{"formula": "In2As2STe5", "sg": "R3m", "case": "constrained to the Bi2As2STe5 lattice", "xc": "BEEF-vdW", "calculated minimum direct band gap [eV]": 0.338}
{"formula": "ScNbP2", "sg": "R-3m", "case": "on the lattice of ScZrP2", "xc": "LDA", "D(E) averaged from about 0.2 eV below to about 0.2 eV above E_F [states/eV per atom]": 0.452, "⟨v_F⟩ [10⁵ m/s]": 4.249}
{"formula": "Li3PO4", "sg": "P-43m", "xc": "HSE06", "calculated minimum direct band gap [eV]": 7.355, "measured": "Li3PO4 (Pnma): optical gap = 8.37 eV (single crystal, 78 K, optical absorption edge at K = 100 cm-1)"}
{"formula": "NbSe2Br2", "sg": "C2/m", "xc": "LDA", "volume [Å^3/atom]": 24.0, "measured": "volume = 25.58 Å³/atom (293 K, diffraction)"}